Task: estimate the r²SCAN result for MnGe (manganese monogermanide) in Pm3̄m (in the unit cell of MnSi).
Answer: computed bandgap 0.00 eV
In experiments on unstrained MnGe (P213), the band gap is 0 eV (a metal, no gap).

Task: estimate the GGA-PBEsol result for SrNi₂O₆ in P3̄1m (in the unit cell of SrPt₂O₆).
Answer: computed bandgap 0.00 eV

Task: estimate the GGA-PBEsol result for Ca₄Se₃ in R3̄m.
Answer: E_form -1.72 eV per atom

Task: estimate the GGA-PBEsol result for Cs6H4ClF in C2/m.
Answer: Voigt–Reuss–Hill shear modulus 7.40 GPa, polycrystalline Young's modulus (Hill) 18.31 GPa, Poisson's ratio (Voigt–Reuss–Hill average) 0.237, longitudinal wave velocity of the polycrystalline aggregate 2.395 km s⁻¹ and isotropic aggregate VS 1.406 km s⁻¹

Task: estimate the r2SCAN+rVV10 result for MoZrTiSe₆ in Cm.
Answer: density of electronic states g(E) within roughly 0.2 eV on either side of the Fermi level 0.557 states/eV per atom

Task: estimate the r²SCAN result for ThFe₂Si₂ in I4/mmm ([100] axis strained uniaxially by -2.4%).
Answer: volume per atom 15.4 Å³/atom

Q: What does GGA-PBEsol give for Y4IrNi3 in I4/mmm?
A: The density of electronic states g(E) within roughly 0.4 eV on either side of the Fermi level is 0.616 states/eV per atom, the Voigt–Reuss–Hill shear modulus is 39.94 GPa, the polycrystalline Young's modulus (Hill) is 106.3 GPa, the stiffness matrix element C11 is 159.5 GPa, the stiffness matrix element C12 is 78.84 GPa and the stiffness matrix element C13 is 76.86 GPa.

Q: What does TPSS give for NaCl-type scandium monophosphide?
A: The density of electronic states g(E) within roughly 0.2 eV on either side of the Fermi level is 0.123 states/eV per atom.

Q: What does GGA-PBEsol give for Ge₆Si₃C in R3m (biaxial ε∥ = +2.4%, (0001) plane)?
A: The volume per atom is 20.5 Å³/atom.

Task: estimate the PET-MAD-S 1.6 (machine-learned potential) result for Pb₂HgSn₃S₆ in C2/m.
Answer: volume per atom 26.0 Å³/atom

Task: estimate the GGA-PBEsol result for ordered Hf₀.₅Ti₂.₅Ga₂ in P4/m.
Answer: E_form -0.45 eV per atom

Task: estimate the MACE-MPA-0 (machine-learned potential) result for MgBi2O6 in P-31m.
Answer: stiffness matrix element C44 37.51 GPa, Poisson's ratio (Voigt–Reuss–Hill average) 0.327, longitudinal wave velocity of the polycrystalline aggregate 4.557 km s⁻¹, isotropic aggregate VS 2.311 km s⁻¹ and θD from the mean sound velocity 323.0 K

Task: estimate the r²SCAN result for Pt₂Si₃ in P6₃/mmc (remark: doubtful: two programs disagree under PBEsol).
Answer: optical constant n at 193 nm 1.999

Task: estimate the PET-OMat-S (machine-learned potential) result for KTlGe₂H₆ in Pm.
Answer: lowest zone-centre optic mode frequency (negative when imaginary) 33.34 1/cm

Q: What does r²SCAN give for ordered MgSn₀.₅Si₀.₅N₂ in Aem2?
A: The electron band mass is 0.27 m₀.

Q: What does SevenNet-l3i5 (machine-learned potential) give for Sr₂Ag₂CoO₂Se₂ in I4/mmm?
A: The lowest zone-centre optic mode frequency (negative when imaginary) is -76.50 1/cm.